sodium oxide (space group Fm-3m, no. 225) | HSE06@PBE | computed energy gap 3.5 eV
marcasite-type osmium diphosphide | DFT (LDA) | computed energy gap 0.8 eV [observed: optical gap = 1.2 eV (ceramic, 298 K, diffuse reflectance)]
perovskite potassium magnesium fluoride | PBEsol+D3(BJ) | computed energy gap 7.3 eV
face-centered cubic silver, -1% equibiaxial strain in (001) | DFT-r2SCAN | computed energy gap 0.0 eV [observed: unstrained Ag (Fm-3m): band gap = 0 eV (a metal, no gap)]
cubic strontium fluoride (space group Fm-3m, no. 225) | DFT-PBEsol | computed energy gap 6.8 eV
ordered In0.5Ga0.5N (space group P-4m2, no. 115), ε_[001] = +1.2%, uniaxial | HSE06@PBE | computed energy gap 1.3 eV [observed: In0.5Ga0.5N (alloy, wurtzite, P63mc): band gap = 1.75 eV (film, 295 K, optical absorption)]
rock-salt sodium chloride | GW (G0W0 from PBE) | computed energy gap 8.0 eV [observed: band gap = 9.0 eV]
ordered ScSb0.25P0.75 (space group Pm-3m, no. 221) | DFT-PBEsol | computed energy gap 0.0 eV
GaB2N2P (space group P3m1, no. 156), at the lattice parameters of AlB2N2P | HSE03 | computed energy gap 1.2 eV
BaAlGeH (space group P3m1, no. 156), at a pressure of 2 GPa | DFT-PBEsol | computed energy gap 0.6 eV
cubic magnesium germanide | GW (G0W0 from PBE) | computed energy gap 0.5 eV [observed: band gap = 0.54 eV (polycrystal)]
rutile tin dioxide (space group P4_2/mnm, no. 136), ε_[001] = +1%, uniaxial | WC | computed energy gap 0.8 eV [observed: SnO2 (P42/mnm): band gap = 3.5 eV (n-type electrode)]